First-principles data

compound & space group & case & method & remark & result & experiment \\
\hline
GaIn$_3$N$_4$ & P-43m, No. 215 & - & PET-OMat-S (machine-learned potential) & - & G$_H$ 65.67 GPa; modulus of elasticity (Hill average) 168.3 GPa; C$_{11}$ 181.2 GPa; C$_{12}$ 101.9 GPa; C$_{44}$ 92.04 GPa; polycrystalline Poisson's ratio ν (Hill average) 0.281 & - \\
Hf$_2$Zr$_4$Ni$_3$Pt$_3$Ge$_6$ & P-4m2, No. 115 & sheared by +1.5% between the [100] and [001] axes & GGA-PBE & doubtful: it includes the strain energy of another functional's geometry & E$_{strain}$ 1.090 meV/atom & - \\
MoReS$_2$Se$_2$ & P3m1, No. 156 & - & DFT-LDA & - & density of states within about 0.2 eV of the Fermi energy 0.470 states/eV per atom & - \\
m-ZrO$_2$ & - & (001) plane strained biaxially by -0.75% & MACE-MPA-0 (machine-learned potential) & - & volume per atom 12.2 Å3/atom & unstrained ZrO2 (P21/c): volume 11.72 Å³/atom (diffraction) \\
BaTeO4 & F-43m & - & GGA-PBEsol & - & ρ$_{calc}$ 4.358 g/cm^3; average nearest-neighbour interatomic distance 2.073 Å; cell parameter a 7.944 Å; Te-site bond length averaged over the 4 nearest neighbours 1.833 Å & - \\
Sc$_2$BiSbSe$_4$Te$_2$ & - & free-standing 2D crystal & GGA-PBEsol & - & computed energy band gap 1.25 eV & - \\
lonsdaleite (C) & P6$_3$/mmc, No. 194 & (0001) plane strained biaxially by -2% & rSCAN & - & computed energy band gap 3.38 eV & unstrained C (diamond, Fd-3m): band gap 5.47 eV \\
TiSnO$_4$ & Pnc2, No. 30 & - & GGA-PBE & - & conduction-band effective mass 1.11 m_0 & - \\
ZnGa$_6$SiN$_8$ & P-42m, No. 111 & sheared by +3.6% between the [110] and [001] axes & GGA-PBEsol & - & conduction-band effective mass 0.19 m_0 & - \\
MoZrSe$_4$ & P-6m2, No. 187 & (0001) plane strained biaxially by +1% & rev-vdW-DF2 & - & volume per atom 23.1 Å3/atom & - \\
ZnSn$_3$O$_4$ & Pmm2, No. 25 & at 4.5 GPa & r²SCAN & doubtful: the gap is so narrow that the bands may be crossed or inverted & computed energy band gap 0.11 eV & - \\
AlPt & R-3m, No. 166 & - & PET-OMat-S (machine-learned potential) & - & volume per atom 15.2 Å3/atom & - \\
Ta$_4$WN$_5$ & P-6m2, No. 187 & - & PET-OMat-S (machine-learned potential) & - & lowest ω$_{opt}$(Γ) (< 0 if imaginary) 72.86 cm^-1 & - \\
HgBeS2 & P3m1 & - & PET-OMat-S (machine-learned potential) & - & bulk modulus B$_0$ 63 GPa & - \\
TiCrN$_2$ & P3m1, No. 156 & under uniaxial strain of -0.75% in the [0001] direction & GGA-PBE & - & magnetic moment per atom 0.55 μB per atom & - \\
Co$_3$PtSi$_8$ & Pmmm, No. 47 & - & GGA-PBEsol & - & volume per atom 13.3 Å3/atom & - \\